Calculated properties

CaFe2PAs (No. 107) by TPSS → theoretical E_gap 0.0 eV
Li2HfO3 (No. 12) by HSE06@PBE → theoretical E_gap 6.5 eV
InAlSb2 (R3m), +2.25% shear strain between [1-100] and [0001] by PBEsol+D3 → theoretical E_gap 0.5 eV
NdAl2BO6 (No. 155) by PBEsol (remark: not the ground state; doubtful) → theoretical E_gap 0.3 eV
ordered Hf0.75Zr0.25N (No. 44), uniaxial [010] strain of +2% by LDA (VWN) → theoretical E_gap 0.0 eV
Pd4GeSi (P-6m2), at 4.5 GPa by SCAN → theoretical E_gap 0.0 eV
ordered Ge0.5Sn0.5S (No. 28) by vdW-DF-cx → theoretical E_gap 0.6 eV
YTaBr2Cl6 (No. 1), uniaxial [001] strain of -0.5% by HSE06@PBE → theoretical E_gap 3.0 eV
WMo3Se2Te6 (No. 156) by HSEsol → theoretical E_gap 1.0 eV
NaLiMn2S4 (Pm) by PBE → theoretical E_gap 0.0 eV
Sb2Se3 (No. 62), uniaxial [010] strain of +1.5% by PBE+D3 → theoretical E_gap 0.7 eV [lab value: unstrained Sb2Se3 (orthorhombic, Pnma): band gap = 1.2 eV (0 K, approximate)]
Ruddlesden-Popper Ba2ZrO4 (No. 139) by HSE06 → theoretical E_gap 4.6 eV
Pt3NiSi4 (No. 11) by PBEsol → theoretical E_gap 0.0 eV
ordered W0.25Mo0.75Se2 (No. 25), biaxially strained by -3.6% in the (010) plane by HSE06@PBE → theoretical E_gap 1.3 eV
InGaSeTe (R3m), +2.4% biaxial strain in the (0001) plane, other dimensions held by PBE+D3(BJ) → theoretical E_gap 0.2 eV
zinc-blende ZnSe (No. 216), biaxially strained by +1% in the (001) plane by RPBE+D3 → theoretical E_gap 1.4 eV [lab value: unstrained ZnSe (F-43m): band gap = 2.69 eV (free-exciton photoluminescence at room temperature)]
KNbO3 (P4mm), -2.4% biaxial strain in the (001) plane by r2SCAN (remark: doubtful: it relaxed to a cell whose proportions differ from the given one's by over 8%) → theoretical E_gap 2.1 eV
TiSiC2 (No. 156), biaxially strained by +3% in the (0001) plane by HSE06 → theoretical E_gap 2.1 eV
Ga2Al2GeO8 (No. 12), uniaxial [010] strain of +0.5% by HSE06@PBE → theoretical E_gap 4.8 eV
GeSnSi4N8 (P1), +2.4% uniaxial strain along [100], other dimensions held by vdW-DF-C09 → theoretical E_gap 2.7 eV
Hf2TiGeO8 (No. 3), uniaxial [001] strain of +1.5% by r2SCAN → theoretical E_gap 3.5 eV
W3MoO12 (Amm2), +1.2% uniaxial strain along [010] by PBE0@PBE → theoretical E_gap 2.6 eV
AgAlMo2O8 (No. 164), at p = 1.5 GPa by PBEsol → theoretical E_gap 2.8 eV
W3ReS8 (No. 187) by GFN1-xTB (tight binding) (remark: doubtful: it relaxed to a cell whose proportions differ from the given one's by over 8%) → theoretical E_gap 0.0 eV
half-Heusler TiNiSn, biaxially strained by +0.75% in the (001) plane by LDA → theoretical E_gap 0.4 eV
double perovskite Ba2CaMoO6, biaxially strained by -3% in the (001) plane by HSE06@PBE → theoretical E_gap 3.8 eV
ReFeAs (No. 189), at p = 2.5 GPa by PBEsol → theoretical E_gap 0.0 eV
Sc2YAlO6 (No. 146) by PBEsol → theoretical E_gap 4.3 eV
CdAs2 (No. 98), biaxially strained by +3% in the (001) plane by PBE0 → theoretical E_gap 1.6 eV [lab value: unstrained CdAs2 (I4122): band gap = 1.0 eV (approximate value, crystalline)]
ScMn2AlC (No. 123), spins antiparallel between neighbouring (100) planes by LDA → theoretical E_gap 0.0 eV
HgSO4 (No. 31) by HSE06 → theoretical E_gap 3.2 eV [lab value: band gap = 4.13 eV (298 K, UV-Vis-NIR transmittance)]
CoPtSi2 (No. 31) by PBE → theoretical E_gap 0.0 eV